Computed values

When the (101) Y₃Gd₅O₁₂ surface (space group I2₁2₁2₁, no. 24) (terminated by GdO₂ over O, from the bulk band edges) is calculated with DFT-r2SCAN, the ionization energy is 5.1 eV.

When the (101̄) Ba₂GeSe₄ surface (space group P2₁/m, no. 11) (terminated by Ba over Se, from the bulk band edges) is calculated with DFT-HSE06, the ionization energy is 4.6 eV.

When the (111) NbGaCa₂O₆ surface (space group C2/m, no. 12) (terminated by 2 O over O, from the bulk band edges) is calculated with DFT-HSE06, the ionization energy is 7.6 eV.

When the (100) V₂Mn₂CsO₇Cl surface (space group Pma2, no. 28) (terminated by half a plane of Mn₂Cl over O, from the bulk band edges) is calculated with r²SCAN+U, the ionization energy is 5.4 eV.

When the (001) surface of KVP2S7 (space group C2) (ending in half a plane of K over S, from the bulk band edges) is calculated with DFT-r2SCAN, the ionization energy is 4.7 eV.

We ran DFT-HSE06 on the (023) columbite-type SnO₂ surface (terminated by SnO₂ over SnO₂, from the bulk band edges) and found that its ionization energy is 8.4 eV. Experiment gives SnO2 (rutile, P42/mnm) an ionisation energy of 8.5 eV.

When the (110) TiO₂-II surface (terminated by O over Ti, from the bulk band edges) is calculated with DFT-r2SCAN, the ionization energy is 7.6 eV. As measured, TiO2 (P42/mnm) has an ionisation energy of 7.67 eV (single crystal, (110) face, UPS work function plus XPS valence-band edge).

We ran DFT-HSE06 on the (101) surface of C10H8Cl2N2OPb (space group C2) (ending in H over H and HCl, from the bulk band edges) and found that its ionization energy is 6.2 eV.

We ran DFT-HSE06 on the (101) GeF₂ surface (space group P2₁2₁2₁, no. 19) (terminated by Ge over F, from the bulk band edges) and found that its ionization energy is 7.2 eV.

When the (100) Hg₂AgBS₄ surface (space group Pmn2₁, no. 31) (terminated by AgBS₂ over S, from the bulk band edges) is calculated with DFT-r2SCAN, the ionization energy is 5.9 eV.

We ran DFT-HSE06 on the (001) surface of K2PO3F (space group Pnma) (ending in O (out of OF) over F (out of OF), K, P, 2 O, K, K, 2 O, P, K, OF, OF and K, from the bulk band edges) and found that its ionization energy is 7.2 eV.

We ran DFT-HSE06 on the (10-1) surface of SrTaF7 (space group P21/m) (ending in F over 2 F, from the bulk band edges) and found that its ionization energy is 11.2 eV.

When the (011) ScAsO₄ surface (space group Cmcm, no. 63) (terminated by 4 O over As, from the bulk band edges) is calculated with DFT-r2SCAN, the ionization energy is 8.3 eV.

We ran DFT-HSE06 on the (101̄4) Rb₃CrO₆H₆ surface (space group R3̄c, no. 167) (terminated by H over Rb₀.₅OH₂ (out of RbO₂H₂), Rb₀.₅O (out of RbO₂H₂), O and RbCr, from the bulk band edges) and found that its ionization energy is 4.6 eV.

When the (101) ReCs₂O₃Cl₃ surface (space group Pnma, no. 62) (terminated by 2 Cl over CsCl, from the bulk band edges) is calculated with r²SCAN+rVV10, the ionization energy is 6.9 eV.

We ran DFT-HSE06 on the (001) ordered In₀.₅Al₀.₅Cl₂ surface (space group Pnma, no. 62) (terminated by 2 Cl over In, Al and Cl, from the bulk band edges) and found that its ionization energy is 7.0 eV.